Calculated properties

At the PET-OMat-S (machine-learned potential) level, tetragonal tantalum arsenide (I4_1md, tetragonal) ((110)-plane biaxial strain: +1.5%) (remark: without LO-TO splitting) shows an ω_max(Γ) of 252 cm^-1. Measurements on unstrained TaAs (non-centrosymmetric body-centred tetragonal, I41md) find a highest zone-centre phonon of 260.9 cm⁻¹ (single crystal, 300 K, polarized Raman scattering).
According to PBE+D3(BJ), rhombohedral magnesium thallium arsenide (MgTl2As2) (R-3m, rhombohedral) has a cell volume per atom of 26.7 Å^3/atom.
At the DFT (PBEsol) level, WReS4 (P-3m1) (remark: doubtful) shows an electronic density of states near the Fermi level (within about 0.4 eV) of 0.442 states/eV per atom.
According to rev-vdW-DF2, trigonal AlGaNAs (P3m1, trigonal) (using the GaAlNP cell parameters) has an electronic density of states near the Fermi level (within about 0.2 eV) of 0.136 states/eV per atom.
At the DFT (PBE) level, MgCNi3 (Pm-3m) shows an electronic density of states near the Fermi level (within about 0.2 eV) of 0.877 states/eV per atom, a free-carrier plasma energy averaged over all directions of 3.279 eV and a direction-averaged resistivity scaling figure of merit (ρ_0λ) of 11.48 10⁻¹⁶ Ω m². Experimentally, MgCNi3 (Pm-3m) has a plasma energy of 2.11 eV (polycrystal, 300 K, Drude-Lorentz fit to infrared conductivity).
According to vdW-DF-cx, K2Au4CdS4 (Ibam) has a cell volume per atom of 24.2 Å^3/atom. When it is measured, the volume is 24.60 Å³/atom (diffraction).
At the PET-OMAD-S (machine-learned potential) level, hexagonal InGaO3 (P63/mmc) (-2% biaxial strain in the (0001) plane) shows a cell volume per atom of 11.3 Å^3/atom. In the lab, unstrained InGaO3 (P63/mmc) shows a volume of 11.42 Å³/atom (diffraction).
At the HSEsol level, trigonal Sn3Cd3SSe5 (P3m1, trigonal) shows a calculated band gap of 0.86 eV.
According to DFT (PBEsol), orthorhombic hafnium tin oxide (HfSnO4) (Cmmm, orthorhombic) has a bulk modulus K of 209 GPa.
At the DFT (PBE) level, tetragonal MnFePt6 intermetallic (P4/mmm, tetragonal) ((001)-plane biaxial strain: +3%) shows a lattice strain perpendicular to the (001) planes of -3.496 %.
According to EAM (force field), monoclinic CoPd2Au2Cu intermetallic (Pm, monoclinic) ((001)-plane biaxial strain: +1%) has a cell volume per atom of 14.7 Å^3/atom.
According to Stillinger-Weber (force field), 8H-zinc sulphide (P6_3mc, hexagonal) ([0001] axis strained uniaxially by +2%) has a total energy per atom referenced to zero strain of 1.522 meV/atom and a σ (uniaxial, tension positive) of 1.255 GPa.
At the DFT (PBEsol) level, tetragonal LaSc intermetallic (P4/mmm, tetragonal) shows a frequency of the lowest Γ-point optical mode (negative values denote imaginary frequencies) of 158.2 cm^-1.
According to DFT (PBE), HgSiAsBi (R3m) has a cell volume per atom of 30.1 Å^3/atom.
According to DFT (PBE), cubic rubidium cadmium fluoride (shear strain of +2.25% between the [001] and [110] directions) has an electron effective mass of 0.43 m_e.
At the revPBE level, orthorhombic manganese nickel fluoride (MnNiF4) (Cmmm, orthorhombic) ((001)-plane biaxial strain: +2%) shows a calculated band gap of 0.64 eV.
According to r²SCAN+D3(BJ)-ATM, tetragonal ordered Sr0.5Ca0.5TiO3 (I-42m, tetragonal) ((001)-plane biaxial strain: -2.4%) (remark: without LO-TO splitting) has an ω_max(Γ) of 864 cm^-1.
According to DFT (PBEsol), tetragonal barium tantalum tin oxide (Ba2TaSnO6) (P4/mmm, tetragonal) ((001)-plane biaxial strain: +4.5%) (remark: doubtful) has an electronic density of states near the Fermi level (within about 0.4 eV) of 0.178 states/eV per atom and a total energy per atom referenced to zero strain of 52.93 meV/atom.
At the DFT (r2SCAN) level, trigonal Ga2InN2As (P3m1, trigonal) ((11-20)-plane biaxial strain: -3%) shows an electronic density of states near the Fermi level (within about 0.2 eV) of 0.086 states/eV per atom.
At the r²SCAN+D4 level, purple plague (AuAl2) (using the AuGa2 cell parameters) shows a bulk modulus K of 100 GPa.
At the PET-OMat-S (machine-learned potential) level, monoclinic Ga3SbSeTe5 (Cm, monoclinic) shows a cell volume per atom of 31.6 Å^3/atom.
According to revPBE, hexagonal bismuth lead oxide (BiPbO2) (P6_3/mmc, hexagonal) (remark: doubtful: it includes the strain energy of another functional's geometry) has a formation energy per atom of -0.65 eV per atom.
At the HSE06@PBE level, tetragonal ZnLaPO (P4/nmm, tetragonal) ((100)-plane biaxial strain: -0.5%) shows a calculated direct band gap of 1.428 eV. Experimentally, unstrained ZnLaPO (P4/nmm) has a band gap of 1.5 eV (approximate).
At the PBE+D3(BJ) level, trigonal Be2PI (P3m1, trigonal) (using the Be2AsI cell parameters) (remark: without LO-TO splitting) shows an ω_max(Γ) of 675 cm^-1.